DFT results

With DFT (PBEsol), we obtain for BiCuLi2 [Fm-3m, no. 225] (at 12 GPa) a density of electronic states g(E) within roughly 0.2 eV on either side of the Fermi level of 0.285 states/eV per atom and a mean Fermi speed of 8.247 10⁵ m/s.
Calculations on Ge2SiN4 [Fd-3m, no. 227] with DFT (PBEsol) yield a theoretical density of 5.761 g cm⁻³, a mean NN distance of 1.857 angstrom, a lattice parameter a of 8.087 angstrom and a smallest separation between any silicon atom and another atom of 1.803 angstrom.
Calculations on LiGeNbO5 [Pnma] (-1.5% uniaxial strain along [100]) with DFT (PBE) yield a calculated min. direct gap of 3.660 eV.
With DFT (PBE), we obtain for Zr2HfCN2 [P3m1, no. 156] (-3% biaxial strain in the (11-20) plane, other dimensions held) a mean NN distance of 2.229 angstrom, a distance from hafnium to the closest atom in its first coordination shell of 2.223 angstrom and a maximum first-shell bond length around hafnium of 2.286 angstrom.
Calculations on 3C-SiC [F-43m] (+2% biaxial strain in the (001) plane) with non-SCC DFTB (tight binding) yield an elastic strain energy of 10.83 meV/atom and an average in-plane normal stress (+ tensile, − compressive) of 7.831 GPa.
Calculations on double perovskite cesium sodium indium chloride (-0.8% biaxial strain in the (001) plane) with DFT (PBEsol) yield an average volume per atom of 29 Å^3/atom.
Calculations on macedonite (lead titanium oxide) (+1.5% biaxial strain in the (001) plane) with PET-OMat-S (machine-learned potential) (remark: doubtful: it relaxed to a cell whose proportions differ from the given one's by over 8%) yield an average volume per atom of 14 Å^3/atom. In the lab, unstrained PbTiO3 (P4mm) shows a volume of 12.68 Å³/atom (298 K, diffraction).
With DFT (PBEsol), we obtain for CdHg4S5 [R3m] (-2.4% biaxial strain in the (0001) plane, other dimensions held) a mean NN distance of 2.492 angstrom, a distance from sulfur to the closest atom in its first coordination shell of 2.484 angstrom and a maximum first-shell bond length around sulfur of 2.507 angstrom.
With HSE06@PBE, we obtain for CsK5S6 [Amm2, no. 38] a calculated min. direct gap of 2.771 eV.
Calculations on a two-dimensional crystal of tin(II) sulfide (SnS) (+3% biaxial strain in its plane) with DFT (PBE) yield an elastic strain energy of 8.791 meV/atom and an average in-plane stress σ2D (+ tensile, − compressive) of 1.110 N/m.
Calculations on Zn2CdSeTe2 [P3m1, no. 156] with PET-MAD-S 1.6 (machine-learned potential) yield an average volume per atom of 29 Å^3/atom.
With PBE+D3(BJ), we obtain for stannous oxide (SnO) [Pmn21, no. 31] (+2.25% shear strain between [001] and [100]) a static dielectric constant κ of 15. In the lab, unstrained SnO (tP4, P4/nmm) shows a static permittivity of 9.72.